Task: estimate the DFT-HSE06 result for SnSiGe4N8 (Pm).
Answer: theoretical band gap 3.45 eV

Q: What does HSE06+D3(BJ) give for Ga$_2$InTe$_2$Se (Cm) (under biaxial strain of -1.5% in the (001) plane)?
A: The theoretical band gap is 1.65 eV.

Q: What does r2SCAN+rVV10 give for NiAl3 (C2/m) (-1% uniaxial strain along [100])?
A: The theoretical band gap is 0.00 eV.
Experimentally, unstrained NiAl3 (Pnma) has a band gap of 0 eV (metallic, no gap).

Q: What does DFT-HSE06 give for sodium iridium telluride (NaIrTe$_2$) (P6$_3$/mmc) ((0001) biaxial strain, ε$_∥$ = +1.5%, ε$_⊥$ = 0)?
A: The theoretical band gap is 0.97 eV.

Q: What does B3PW91 give for yttrium aluminum gallium nitride (Y$_4$AlGaN$_6$) (C2/m)?
A: The theoretical band gap is 2.29 eV.

Q: What does DFT (LDA) give for ordered Hf$_{0.5}$Zr$_{0.5}$Pd$_2$ (F-43m) (with the lattice vectors of HfZrNi$_4$)?
A: The theoretical band gap is 0.00 eV.

Q: What does PBE0-1/3 give for cubic sodium antimonide?
A: The theoretical band gap is 2.03 eV.
Measurements on Na3Sb (hexagonal, P63/mmc) find a band gap of 1.1 eV (n-type photocathode).

Task: estimate the DFT (LDA) result for silver bismuth sulfide (Ag$_3$BiS$_4$) (C2/m).
Answer: theoretical band gap 0.00 eV

Q: What does DFT (LDA) give for the Mg-Y-Au compound MgY$_2$Au (P4/mmm)?
A: The theoretical band gap is 0.00 eV.

Q: What does PBEsol+DMFT give for copper aluminum gallium oxide (CuAlGaO$_4$) (Imma)?
A: The theoretical band gap is 4.53 eV.
Measurements on CuAlGaO4 (phase not stated) find a band gap of 1.87 eV.

Q: What does DFT-HSE06 give for silver thiophosphate (Ag$_3$PS$_4$) (Pmn2$_1$) (under biaxial strain of -1% in the (100) plane)?
A: The theoretical band gap is 2.37 eV.
As measured, unstrained Ag3PS4 (Pmn21) has a band gap of 2.43 eV (powder, diffuse reflectance).

Q: What does DD-RSH-CAM give for ScPS2Se2 (C2)?
A: The theoretical band gap is 2.30 eV.

Task: estimate the AM05 result for the Zr-Zn-Ga compound ZrZnGa$_2$ (P4/mmm).
Answer: theoretical band gap 0.00 eV

Q: What does OFR2 give for the Zr-Ru-In compound Zr$_6$RuIn$_2$ (P-62m)?
A: The theoretical band gap is 0.00 eV.

Q: What does vdW-DF-cx give for cesium sodium tin antimonide (CsNaSn$_2$Sb$_2$) (P-3m1)?
A: The theoretical band gap is 0.00 eV.

Q: What does DFT-HSE06 give for the Ca-Co-Ag compound Ca$_2$Co$_3$Ag (R-3m)?
A: The theoretical band gap is 0.00 eV.

Q: What does revTPSS give for cesium potassium tantalum oxide (CsKTa$_2$O$_6$) (Fm-3m)?
A: The theoretical band gap is 2.06 eV.

Task: estimate the r2SCAN+rVV10 result for merenskyite (palladium ditelluride).
Answer: theoretical band gap 0.00 eV
Experiment gives it a band gap of 0 eV (a metal, no gap).

Q: What does HISS give for CdZn$_2$PbSe$_2$Te$_2$ (Cm) (remark: doubtful: the k-points may have missed a band edge, or a crossing of bands)?
A: The theoretical band gap is 1.83 eV.

Q: What does DD-RSH-CAM give for lanthanum lutetium niobium oxide (LaLuNb$_2$O$_8$) (I-4)?
A: The theoretical band gap is 6.97 eV.

Task: estimate the DFT-HSE06 result for Ga$_2$In$_2$N$_3$As (Pmm2) (with the lattice vectors of In$_2$Al$_2$N$_3$As).
Answer: theoretical band gap 0.00 eV

Task: estimate the DFT-HSE06 result for MgCO3 (P321) (+2% uniaxial strain along [0001], other dimensions held).
Answer: theoretical band gap 6.86 eV

Task: estimate the HISS result for manganese gallium carbide (Mn$_4$GaC) (I422) (remark: not the ground state; doubtful).
Answer: theoretical band gap 0.00 eV

Task: estimate the DFT-HSE06 result for Mo3Ir (Pm-3n) (+2% uniaxial strain along [111], other dimensions held).
Answer: theoretical band gap 0.00 eV
Experimentally, unstrained Mo3Ir (Pm-3n) has a band gap of 0 eV (a metal, no gap).